Formula; Space group; System; expt.; Functional; Remark; V/N [Å³/atom]
CrB-type TaB; -; -; volume = 11.21 Å³/atom (diffraction); PBEsol; -; 11.1
wurtzite BeO; P6_3mc; -1.5% biaxial strain in the (0001) plane; unstrained BeO (P63mc): volume = 6.90 Å³/atom (diffraction); PBE; -; 6.8
Ge1 Pt1 Zr1; F-43m; at 6 GPa; Ge1 Pt1 Zr1 (Pnma) at ambient pressure: volume = 16.91 Å³/atom (295 K, diffraction); PBEsol; -; 18.5
C1 Mo1 Ti1; P3m1; -; -; PET-OMat-S (machine-learned potential); -; 12.7
Li2 N2 Zr1; P-3m1; +1% uniaxial strain along [11-20]; -; PET-OMat-S (machine-learned potential); -; 10.3
niggliite (PtSn); -; -; volume = 19.78 Å³/atom (diffraction); LDA; -; 19.8
diamond cubic Si; Fd-3m; at 3 GPa; Si (Fd-3m) at ambient pressure: volume = 20.02 Å³/atom (diffraction); PET-MAD-S 1.6 (machine-learned potential); -; 19.5
NbMo2; I4/mmm; -; -; PBEsol; -; 16.0
wurtzite AlN; P63mc; +1% biaxial strain in the (0001) plane; unstrained AlN (P63mc): volume = 10.43 Å³/atom (diffraction); r2SCAN; -; 10.5
rock-salt KCl; Fm-3m; -; volume = 31.08 Å³/atom (298 K, diffraction); r2SCAN+D4; -; 30.8
Bi2 Cl1 La1 O4; P4/mmm; -; -; optB88-vdW; doubtful: the cell isn't fully relaxed; 18.6
CoCuAl3; P3m1; -; -; PBEsol; -; 13.8
Li1 Ni2 Si1; Fm-3m; -; -; PET-OMat-S (machine-learned potential); -; 10.6
bcc K; -; at 1 GPa; K (Im-3m) at ambient pressure: volume = 75.62 Å³/atom (diffraction); r2SCAN; -; 62.6
Cd1 O1; Fm-3m; -; volume = 12.95 Å³/atom (diffraction); PBE; -; 13.5
Ag1 Al3 Ni1; P3m1; -; -; PBEsol; -; 15.3
Ga1 Ru2 Ta3; P4/mmm; -; -; MACE-MPA-0 (machine-learned potential); -; 16.4
AgInTe2; I-42d; -; volume = 33.02 Å³/atom (diffraction); LDA; -; 31.9
Cu2 Mo1 Ti1; Pmmm; -; -; r2SCAN; -; 13.7
chalcopyrite AgGaSe2; I-42d; -; volume = 24.26 Å³/atom (diffraction); PET-OMAD-S (machine-learned potential); -; 24.3
rock-salt NaBr; -; -0.5% biaxial strain in the (110) plane; unstrained NaBr (Fm-3m): volume = 26.64 Å³/atom (diffraction); PET-MAD-S 1.6 (machine-learned potential); -; 26.2
Al3 Pt2; P-3m1; at 20 GPa; -; MEAM (force field); -; 14.8
tetragonal rutile SnO2; -; at 1.5 GPa; SnO2 (P42/mnm) at ambient pressure: volume = 11.91 Å³/atom (diffraction); vdW-DF-cx; -; 12.6
cubic HgTe; F-43m; -; volume = 33.70 Å³/atom (diffraction); LDA; -; 33.6
Ag1 Cl2 K1; P4/mmm; -; -; PBE; -; 26.4
zinc-blende AlAs; F-43m; at 1.5 GPa; AlAs (F-43m) at ambient pressure: volume = 22.67 Å³/atom (diffraction); rVV10; -; 23.4
F8 Hg1 Pb3; Pm-3m; -; -; PET-OMAD-S (machine-learned potential); -; 16.3
Ca1 F3 Li1; Pm-3m; -; -; PBEsol; -; 10.1
N4 Ti1 Zr3; Cmmm; -; -; PET-OMat-S (machine-learned potential); -; 11.6
HgZnTe2; P3m1; -; -; r2SCAN; -; 31.8
B1 N1; F-43m; +1% biaxial strain in the (110) plane; unstrained B1 N1 (F-43m): volume = 5.91 Å³/atom (diffraction); PBE+D3; -; 6.0
Al3 In1; I4/mmm; -; -; PET-MAD-S 1.6 (machine-learned potential); -; 18.3